DFT results

Q: What does HSE06 give for Tl2CuAuTe2 (Pmn21)?
A: The computed minimum direct band gap is 0.61 eV.

Task: estimate the DD-r2SCANH result for Si2N3H (Cmc21, orthorhombic).
Answer: bandgap difference (lowest direct − fundamental, DD-r2SCANH) 0.20 eV

Q: What does r2SCAN give for scheelite-type BaWO4?
A: The ΔH_f is -2.88 eV/atom.
Experimentally, it has a formation enthalpy of -402 kcal/mol (298 K).

Task: estimate the HSE06 result for Rb3Y2Ta3O12 (Cm, monoclinic).
Answer: computed minimum direct band gap 4.71 eV

Q: What does r2SCAN give for cubic BAs (F-43m)?
A: The computed minimum direct band gap is 3.44 eV.
In experiments on it, the smallest direct gap is 4.12 eV (zinc blende, 300 K, spectroscopic ellipsometry).

Q: What does r2SCAN+rVV10 give for MnCrSe2Br (Pnma, orthorhombic)?
A: The largest local moment is 4.35 Bohr magnetons, the magnetic polarization J is 0.00 T and the min(E_non-FM) − E_FM is -2 meV per magnetic atom.

Q: What does r2SCAN give for CdMn3S4 (I-42m, tetragonal)?
A: The magnetization allowing for noncollinear spins is 0.02 T and the m_net per magnetic atom (spins free to rotate) is 0.12 Bohr magnetons.

Q: What does r2SCAN+rVV10 give for Mg2Al2Se5 (P21, monoclinic)?
A: The magnetic moment per atom is 0.00 μB per atom.